Simulation summary

Crystal	Symmetry	System	Functional	Remark	Result	observed
C<sub>4</sub>Cr<sub>3</sub>Nb<sub>3</sub>	No. 164	at 5 GPa	PBEsol	-	DOS within ~0.2 eV of E<sub>F</sub> 0.937 states/eV per atom	-
zinc germanium nitride (ZnGeN<sub>2</sub>)	No. 160	-2% uniaxial strain along [0001]	PBEsol	-	a-axis lattice constant 3.197 Å; c 15.44 Å; theoretical density 6.050 g/cm³; mean nearest-neighbour (NN) spacing 1.868 Å; maximum distance from N to its first-shell neighbors 2.049 Å; average transverse strain 0.445 %	-
Ag<sub>2</sub>CuSn	No. 31	at 12 GPa	PBE	-	DOS within ~0.2 eV of E<sub>F</sub> 0.238 states/eV per atom	-
ordered Hf<sub>0.25</sub>Zr<sub>0.75</sub>O<sub>2</sub>	No. 121	-	PBEsol	-	formation energy from the elements -3.57 eV per atom	-
InMn<sub>2</sub>O<sub>6</sub>Sc	No. 164	-	MACE-MPA-0 (machine-learned potential)	-	C44 91.56 GPa	-
MnFePtCo	Pmmm	-0.5% biaxial strain in the (100) plane	PBEsol	-	average volume per atom 11.9 A^3/atom	-
cubic perovskite F<sub>3</sub>NiTl	-	-	SevenNet-l3i5 (machine-learned potential)	-	average volume per atom 14.3 A^3/atom	-
zinc-blende aluminum phosphide	-	+1.6% biaxial strain in the (110) plane	PBE	without LO-TO splitting	highest phonon wavenumber at q = 0 (without LO–TO splitting) 418 cm⁻¹	unstrained AlP (sphalerite, F-43m): zone-centre TO phonon 439 cm⁻¹ (298 K)
Mn<sub>2</sub>NiS<sub>2</sub>Se	No. 156	-1% biaxial strain in the (11-20) plane	PBEsol	doubtful	a-axis lattice constant 3.472 Å; c 8.473 Å; theoretical density 5.800 g/cm³; mean nearest-neighbour (NN) spacing 2.389 Å; shortest Ni–neighbor distance in the first coordination shell 2.262 Å; maximum distance from Ni to its first-shell neighbors 2.267 Å	-
WMoS4	-	sheet, +1% uniaxial strain in its plane, at right angles to a shortest lattice vector	SevenNet-0 (machine-learned potential)	-	strain energy per atom 0.759 meV/atom; uniaxial membrane stress (negative in compression) 0.825 N/m	-
strontium fluoride (SrF<sub>2</sub>)	No. 62	-	PBEsol	-	average volume per atom 14.5 A^3/atom	SrF2 (Fm-3m): volume 15.54 Å³/atom (diffraction)
ordered Ga<sub>0.5</sub>Al<sub>0.5</sub>P<sub>0.5</sub>Sb<sub>0.5</sub>	No. 6	-	PBE0	-	calculated electronic band gap 1.56 eV	-
LaNaO<sub>6</sub>Ta<sub>2</sub>	No. 123	-	SevenNet-l3i5 (machine-learned potential)	-	G<sub>VRH</sub> 58.41 GPa; Young's modulus (Voigt–Reuss–Hill average) 158.7 GPa; C11 351.1 GPa; C12 99.07 GPa; C13 99.87 GPa; C33 381.8 GPa	-
La2FeAlO6	R-3	+3% biaxial strain in the (0001) plane, other dimensions held	PBEsol	-	DOS within ~0.2 eV of E<sub>F</sub> 0.778 states/eV per atom; spin polarization around the Fermi energy -37.09 %; mean in-plane normal stress in the tension-positive convention 8.360 GPa	-
zinc germanium arsenide (ZnGeAs<sub>2</sub>)	No. 160	-	r2SCAN	-	DOS within ~0.2 eV of E<sub>F</sub> 0.127 states/eV per atom	-
CoMn<sub>2</sub>Ni<sub>2</sub>	No. 107	-	PBEsol	doubtful	formation energy from the elements 0.02 eV per atom	-